First-principles data

Formula & Symmetry & experiment & Method & Result \\
\hline
tetragonal Zr6In2C & No. 123 & - & r²SCAN & optical reflectivity R at 450 nm 54 %; optical reflectivity R at 550 nm 51 %; optical reflectivity R at 633 nm 52 %; optical reflectivity R at 650 nm 51 % \\
K2NbO2F3 & Pnma & - & r²SCAN & niobium electric field gradient (V_zz) -3.87 ×10²¹ V/m²; η_Q(Nb) 0.24; magnitude of the Nb quadrupole coupling constant 29.9 MHz; max. NQR freq. (Nb) 4.96 MHz \\
monoclinic Zn2PaBr8 & No. 12 & - & HSE & calculated direct gap E_g^dir 3.26 eV \\
tetragonal UCu2Si2 & No. 139 & ordered moment 2 μB (for U, neutron powder diffraction) & r²SCAN & largest sphere-integrated spin magnetic moment 2.34 μB \\
EuMgRh & P-62m & - & r²SCAN & magnitude of the Mg quadrupole coupling constant 3.07 MHz; max. NQR freq. (Mg) 0.903 MHz \\
Rb2LaUSe4 & P2/m & - & r2SCAN+rVV10 & mean atoms-in-molecules (AIM) charge on Rb 0.79 e; mean atoms-in-molecules (AIM) charge on La 1.84 e; mean atoms-in-molecules (AIM) charge on U 1.86 e; mean atoms-in-molecules (AIM) charge on Se -1.32 e \\
monoclinic LiDFP & No. 15 & - & r2SCAN shifted to the HSE06 gap & refractive index n (λ → ∞) 1.38; electronic contribution to the dielectric constant 1.90; refractive index at 589 nm 1.38; birefringence Δn at long wavelengths 0.014; birefringence Δn at 589 nm 0.014; Abbe number 94 \\
AgPb2Br5 & C2/c & - & r2SCAN+rVV10 & second-order elastic constant C11 55.0 GPa; second-order elastic constant C12 25.9 GPa; second-order elastic constant C13 31.8 GPa; second-order elastic constant C22 40.2 GPa; second-order elastic constant C23 32.8 GPa; second-order elastic constant C33 54.3 GPa \\
triclinic MnCrWO6 & No. 2 & - & r2SCAN+U & electron m* at 22° relative to [101] 2.2 m₀; electron m* at 23° relative to [1−1−1] 4.6 m₀; electron m* at 25° relative to [11−1] 20 m₀ \\
tetragonal Mg2NiRh & No. 123 & - & r²SCAN & plasma frequency ω_p 5.31 eV; Fermi velocity v_F (rms) 6.33 ×10⁵ m/s; resistivity–mean free path product (ρλ) 12.6 ×10⁻¹⁶ Ω m²; lowest Drude plasma frequency 5.15 eV; ħω_p (max) 5.39 eV; ρλ product along the best axis 11.9 ×10⁻¹⁶ Ω m² \\
DyNi12B6 & R-3m & - & r²SCAN & real permittivity ε′ at 633 nm -5.5; Im(ε) at 633 nm 17 \\
orthorhombic Ba2AgSb & No. 38 & - & r2SCAN+rVV10 & Im ε_inter at ħω = 0.5 eV 8.1; Im ε_inter at ħω = 0.75 eV 5.1; Im ε_inter at ħω = 1 eV 6.6; Im ε_inter at ħω = 1.25 eV 18; Im ε_inter at ħω = 1.5 eV 15; Im ε_inter at ħω = 2 eV 7.1 \\